{"compound": "Al2SrSi2O8", "space_group": "P-3, No. 147", "method": "DFT-LDA", "computed smallest direct gap [eV]": 4.959}
{"compound": "V2Pt2S6TeSe", "space_group": "Cm", "method": "HSE06+D3(BJ)", "electronic DOS in a window of about ±0.4 eV centered on the Fermi energy [states/eV per atom]": 0.069, "spin polarization P close to the Fermi level [%]": 33.90, "maximum local spin moment [Bohr magnetons]": 1.161}
{"compound": "Zn2RuY3", "space_group": "P4/mmm, No. 123", "method": "TPSS", "formation energy [eV per atom]": -0.36}
{"compound": "Sn2VTa", "space_group": "I4mm, No. 107", "method": "HISS", "electronic DOS in a window of about ±0.2 eV centered on the Fermi energy [states/eV per atom]": 0.386, "avg. Fermi velocity vF [10⁵ m/s]": 3.162}
{"compound": "ZnCaBaCs2Se4", "space_group": "Cm, No. 8", "system": "(010) biaxial strain, ε = +3%", "method": "r2SCAN meta-GGA", "E(ε) − E(0) [meV/atom]": 5.826, "mean in-plane stress σ∥ (positive = tensile) [GPa]": 0.802}
{"compound": "GaLiSe2", "space_group": "P-4m2, No. 115", "method": "GW (G₀W₀@HSE06)", "computed smallest direct gap [eV]": 3.142, "experiment": "GaLiSe2 (Pna21): band gap = 3.57 eV"}
{"compound": "Al3Ni2Rh", "space_group": "P-3m1, No. 164", "method": "HSE06 hybrid DFT", "remark": "without LO-TO splitting", "top zone-centre optical mode [1/cm]": 348}
{"compound": "RbCl2F", "space_group": "P4/mmm, No. 123", "system": "-0.5% strain applied along the [100] axis", "method": "B3LYP", "lowest optical-branch frequency at the BZ center (negative for an imaginary mode) [1/cm]": 57.73}
{"compound": "ordered Ga0.5Al0.5BN2", "space_group": "Amm2, No. 38", "system": "biaxially strained by -2.25% in the (001) plane, cell otherwise fixed", "method": "DD-r²SCANH", "computed smallest direct gap [eV]": 5.308}
{"compound": "LaY2Si6", "space_group": "P6/mmm, No. 191", "method": "PET-OMat-S (machine-learned potential)", "formation energy [eV per atom]": -0.58}
{"compound": "PbZnAg2Te4", "space_group": "I-4, No. 82", "method": "N12", "formation energy [eV per atom]": -0.11}
{"compound": "ordered Ba2Al0.5Ga0.5Te4", "space_group": "Pm, No. 6", "method": "DFT-LDA", "remark": "doubtful: it includes the strain energy of another functional's geometry", "formation energy [eV per atom]": -1.14}
{"compound": "AlSeCl", "space_group": "P3m1, No. 156", "method": "HSE06+D3", "highest zone-center phonon frequency of the computed cell [1/cm]": 577.9}
{"compound": "CrBiO3", "space_group": "R-3c, No. 167", "method": "r2SCAN meta-GGA", "remark": "not the ground state", "mean atomic volume [Å³ per atom]": 11.6, "experiment": "CrBiO3 (C2/c): volume = 11.77 Å³/atom (50 K, diffraction)"}
{"compound": "NiAg4", "space_group": "I4/m", "method": "DFT (PBEsol)", "formation energy [eV per atom]": 0.14}
{"compound": "SnZnAl", "space_group": "P6_3mc, No. 186", "method": "HSE06 hybrid DFT", "remark": "doubtful: it includes the strain energy of another functional's geometry", "formation energy [eV per atom]": 0.21}
{"compound": "AuAg2MgBa", "space_group": "Imm2, No. 44", "method": "HSE06 hybrid DFT", "computed energy gap [eV]": 0.00}
{"compound": "PbHf3Ba4O12", "space_group": "P4/mmm, No. 123", "method": "DFT (PBEsol)", "remark": "doubtful: two programs disagree under PBEsol", "ε(0)": 52.2}
{"compound": "Sc3Ti3Ru2Al4", "space_group": "I4/mmm", "method": "HSE06 hybrid DFT", "K0 [GPa]": 123}
{"compound": "ordered Ga0.5Al0.5N", "space_group": "P4/mmm, No. 123", "system": "-1.5% strain applied along the [100] axis", "method": "HSE06 hybrid DFT", "computed smallest direct gap [eV]": 3.769}
{"compound": "ordered Sr0.5Ca0.5PdSi", "space_group": "P4mm, No. 99", "method": "r2SCAN meta-GGA", "basal-plane resistivity due to electron-phonon scattering at 300 K [uOhm cm]": 32.99, "c-axis electron-phonon resistivity at 300 K [uOhm cm]": 91.81, "electron-phonon interaction constant lambda": 0.638, "electron mean free path at 300 K [nm]": 3.997}
{"compound": "AlIn6P7", "space_group": "I-4m2, No. 119", "method": "revM11", "remark": "doubtful: the k-mesh, or the interpolation on it, may be too coarse", "computed energy gap [eV]": 8.39}
{"compound": "ordered Cs0.25K0.75H", "space_group": "I4/mmm, No. 139", "method": "DFT (PBEsol)", "formation energy [eV per atom]": -0.19}
{"compound": "RuCoNiAl3", "space_group": "P4mm", "system": "+1% biaxial strain in the (001) plane", "method": "r2SCAN meta-GGA", "electron-phonon resistivity at 300 K [uOhm cm]": 9.2}